First-principles data

La2PdZnAs2O2 (P-4m2), +2.4% biaxial strain in the (110) plane
functional: DFT (r2SCAN)
lattice constant a: 4.119 Å
lattice constant c: 9.124 Å
density: 6.780 g/cm³
mean distance to the nearest neighbour: 2.473 Å
shortest distance from As to its first shell of neighbours: 2.554 Å
longest distance from As to its first shell of neighbours: 2.554 Å

TiVSi (No. 129)
functional: DFT (r2SCAN)
lattice constant a: 3.524 Å
lattice constant c: 6.941 Å
density: 4.890 g/cm³
mean distance to the nearest neighbour: 2.537 Å
shortest distance from V to its first shell of neighbours: 2.492 Å
longest distance from V to its first shell of neighbours: 2.532 Å

HgZn4Te4S (No. 82)
functional: PET-MAD-S 1.6 (machine-learned potential)
remark: without LO-TO splitting
top optical phonon: 277 cm⁻¹

Ca2Ag3AuIn2 (P-4m2)
functional: hybrid DFT (HSE06)
volume: 21.9 Å³ per atom

Ag2PbSnCl6 (No. 146)
functional: PBE0
computed band gap: 4.76 eV

chalcopyrite magnesium silicon phosphide
functional: DFT (LDA)
volume: 20.3 Å³ per atom
experimental value: volume 20.65 Å³/atom (diffraction)

Mo2Pb3Sb (No. 42), at the lattice parameters of Mo2Sn3Sb
functional: HISS
computed band gap: 0.00 eV

Mn6SSe2Te3 (Pm)
functional: HISS
remark: not the ground state
computed band gap: 1.83 eV

AuInGe (F-43m)
functional: LAK
density of states within about 0.2 eV of the Fermi level: 0.296 states/eV per atom
mean Fermi velocity: 10.04 10⁵ m/s

CdHfN2 (No. 166), +0.8% equibiaxial strain in (0001)
functional: HSE12
volume: 12.6 Å³ per atom

CsP3 (I4/mcm)
functional: TM
computed smallest direct gap: 1.320 eV

CsTlO2 (No. 166)
functional: DFT (r2SCAN)
lowest optical phonon at the zone centre (negative if imaginary): 51.92 cm⁻¹
mean electronic relative permittivity: 5.114
long-wavelength refractive index (mean over directions): 2.261

Ti2FeIr2PtAl2 (No. 115)
functional: optB88-vdW
remark: doubtful: it includes the strain energy of another functional's geometry
energy of formation: -0.90 eV per atom

ScCo2Al (No. 225), at the lattice parameters of ScCo2Sn
functional: HSE03
remark: doubtful
lowest optical phonon at the zone centre (negative if imaginary): 131.4 cm⁻¹

VCoSi (No. 216), +2.4% equibiaxial strain in (001)
functional: DFT (LDA)
energy relative to the unstrained cell: 17.07 meV/atom
mean in-plane stress, positive in tension: 8.893 GPa

Ti2Co (No. 139), under 2 GPa
functional: OFR2
net moment: 0.14 μB per atom

ZrAl2Mn3 (No. 123)
functional: rMS-RPBEl
energy of formation: -0.18 eV per atom

MgSc2Cu (No. 123)
functional: MACE-MPA-0 (machine-learned potential)
remark: without LO-TO splitting
top optical phonon: 232 cm⁻¹

LiHfIrGe (F-43m), +4.5% shear strain between [001] and [110]
functional: LAK
computed smallest direct gap: 1.800 eV

L12 Pd3Sn (Pm-3m), -0.75% biaxial strain in the (111) plane
functional: PET-OMAD-S (machine-learned potential)
energy relative to the unstrained cell: 1.629 meV/atom
mean in-plane stress, positive in tension: -2.240 GPa

BaGa2Se2Te2 (No. 66)
functional: PET-OMAD-S (machine-learned potential)
lowest optical phonon at the zone centre (negative if imaginary): 29.33 cm⁻¹
mean lattice thermal conductivity at 300 K: 1.221 W/(m K)
mean lattice thermal conductivity at 300 K with a single isotope of each element: 1.233 W/(m K)

AuS2I (No. 20)
functional: rVV10
remark: doubtful: two programs disagree under rVV10
mean electron mass: 0.66 electron masses

NbW3 (No. 71), under 4 GPa
functional: hybrid DFT (HSE06)
lowest optical phonon at the zone centre (negative if imaginary): 161.5 cm⁻¹

Pb3MgSnTe5 (No. 160)
functional: PET-OMat-S (machine-learned potential)
lowest optical phonon at the zone centre (negative if imaginary): 28.11 cm⁻¹